Compound  Space group  Case  Functional  Remark  Result  measured
In6Al6SbAs11  P2221  -  HSE06  -  computed energy band gap 1.3 eV  -
BaSrAlTaO6  P4/nmm, No. 129  -  r2SCAN  -  formation energy -3.3 eV/atom  -
CoCu2Be8Al  R3m, No. 160  -  r2SCAN  -  formation energy -0.2 eV/atom  -
Ba6Cd2As2S5  R-3m, No. 166  -  r2SCAN+rVV10  -  formation energy -1.9 eV/atom  -
Li3Ag2AuGa4Al2O12(001) surface  C2/m, No. 12  -  r2SCAN  -  surface energy σ 1.1 J m⁻²  -
CaMg4Se5  I4/m, No. 87  -  r2SCAN+rVV10  -  elastic shear modulus 43 GPa; E 106 GPa  -
CsHg2AuSi2Te6  P2/c, No. 13  -  r2SCAN+rVV10  -  mean atomic volume 36 Å^3/atom  -
Ba2PdGeSi2  Pmm2, No. 25  -  r2SCAN+rVV10  -  formation energy -0.7 eV/atom  -
ZnAlON  P2_1/c, No. 14  -  r2SCAN  -  elastic shear modulus 69 GPa; E 182 GPa  -
Cs3BC7  R-3m  -  r2SCAN+rVV10  -  ρ_calc 2.40 g/cm^3; energy relative to competing phases 32 meV per atom; cohesion energy 5.80 eV/atom; total DOS at the Fermi energy 0.28 per eV per atom  -
Y3Ru2In  Cmcm, No. 63  -  rev-vdW-DF2  -  formation energy -0.4 eV/atom  -
Ti2GeO6  P4_2/mnm, No. 136  -  r2SCAN  -  E_ST (electron) 0.06 eV; depth of the electron polaron state below the conduction band minimum 0.63 eV  -
TlYTeSe  R-3m, No. 166  H in an interstitial position (H_i)  r2SCAN+rVV10, against HSE06's band edges  -  formation energy of interstitial H⁺ with the Fermi level at the valence band maximum 1.78 eV  -
BaSb3  C2/m, No. 12  -  r2SCAN+rVV10  -  net spin moment 0.0 μ_B/atom  -
ThTi2O6  C2/m  O vacancy  r2SCAN, against HSE06's band edges  -  donor ionization energy 0.93 eV; depth of the deepest CTL from the closest band edge 1.05 eV  -
LaGaSn  P3m1, No. 156  -  r2SCAN  -  net spin moment 0.0 μ_B/atom  -
AlRhTe4  P2/m, No. 10  -  r2SCAN+D4  -  bulk modulus B_0 58 GPa  -
TlZr4Te5  P-6m2  -  r2SCAN+rVV10  -  formation energy -0.9 eV/atom  -
Zn3OH2(OH)2  Imm2, No. 44  -  r2SCAN  -  mean atomic volume 10 Å^3/atom  -
ZnScZr2N2  P6_3/mmc, No. 194  neutral N vacancy (V_N), N-rich growth conditions  r2SCAN  -  energy of formation 4.5 eV  -
Ca5La4Ge10(001) surface  Amm2, No. 38  terminated at a different atomic plane  r2SCAN  -  surface energy σ 0.6 J m⁻²  -
Sc2CSe  P6_3/mmc, No. 194  -  r2SCAN  -  bulk modulus B_0 123 GPa  -
Ca2CuAlO3S  P4/nmm  -  an optimally tuned hybrid with spin-orbit coupling  -  computed energy band gap 3.8 eV  -
KInF3  P2_1/c, No. 14  -  r2SCAN+rVV10  -  mean atomic volume 18 Å^3/atom  -
Ag23PbHgO4(PO4)7  P1, No. 1  -  r2SCANh  -  mean atomic volume 14 Å^3/atom  -
Cs2Rb3Ti8O18  Pm, No. 6  -  r2SCAN  -  bulk modulus B_0 79 GPa  -
Y4C7  P2_1/c, No. 14  -  r2SCAN  -  mean atomic volume 14 Å^3/atom  -
FePd2  I4/mmm, No. 139  neutral Fe vacancy (V_Fe)  r2SCAN  -  ΔM_tot per vacancy -2.84 μB  -
NaSiBO4  P1, No. 1  -  r2SCAN  -  mean atomic volume 10 Å^3/atom  NaSiBO4 (P63): volume 10.25 Å³/atom (diffraction)
Mg19Zn21Al4Si40P84  C2, No. 5  -  LAK  -  mean atomic volume 20 Å^3/atom  -
Cs2TeBrClF4  P-1, No. 2  -  r2SCAN  -  elastic shear modulus 5 GPa; E 12 GPa  -
Al2SiB2(0001) surface  P6_3cm, No. 185  -  r2SCAN  may be polar  surface energy σ 1.5 J m⁻²  -